HSEsol predicts that Be<sub>2</sub>Ge<sub>2</sub>Sb<sub>3</sub>P in No. 5 has a computed E<sub>g</sub>^dir of 0.93 eV, a ρ<sub>calc</sub> of 5.17 g/cm³ and an energy relative to competing phases of 47 meV per atom.
HSE06 gives AuCuS in No. 57 a computed E<sub>g</sub>^dir of 2.37 eV.
HSE06 gives MoMg<sub>3</sub>O<sub>6</sub> in No. 148 a computed E<sub>g</sub>^dir of 4.06 eV, a ρ<sub>calc</sub> of 4.08 g/cm³ and an energy relative to competing phases of 77 meV per atom.
HSE06 predicts that NdNa<sub>3</sub>Br<sub>6</sub> in No. 148 (remark: 4f levels left out) has a computed E<sub>g</sub>^dir of 5.60 eV.
HSE06 gives BiLi<sub>5</sub>S<sub>4</sub> in No. 71 a computed E<sub>g</sub>^dir of 2.69 eV.
HSE06 gives breyite (CaSiO<sub>3</sub>) in No. 2 a computed E<sub>g</sub>^dir of 6.60 eV.
HSE06 gives BaCuSiTe3 in Pc a computed E<sub>g</sub>^dir of 2.50 eV, a ρ<sub>calc</sub> of 5.24 g/cm³ and an energy relative to competing phases of -12 meV per atom. In the lab, BaCuSiTe3 (monoclinic) shows a density of 5.444 g/cm³ (from X-ray cell).
HSE06 predicts that Y<sub>2</sub>CaO<sub>4</sub> in No. 227 has a computed E<sub>g</sub>^dir of 5.93 eV, a ρ<sub>calc</sub> of 4.25 g/cm³ and an energy relative to competing phases of 43 meV per atom.
HSE06 gives AlLiSi<sub>2</sub>O<sub>6</sub> in No. 15 a computed E<sub>g</sub>^dir of 7.64 eV.
HSE06 gives Ag2HgSnS4 in I-42m a computed E<sub>g</sub>^dir of 0.96 eV. Experimentally, Ag2HgSnS4 (wurtzite-stannite, Pmn21) has a band gap of 1.32 eV.
HSE06 gives Y<sub>4</sub>Ba<sub>3</sub>O<sub>9</sub> in No. 146 a computed E<sub>g</sub>^dir of 5.18 eV, a ρ<sub>calc</sub> of 5.59 g/cm³ and an energy relative to competing phases of 7 meV per atom. Measurements on Y4Ba3O9 (R3) find a band gap of 5.59 eV (powder, diffuse reflectance).
HSE06 predicts that Ag2In2TeSe3 in C2 has a computed E<sub>g</sub>^dir of 0.93 eV.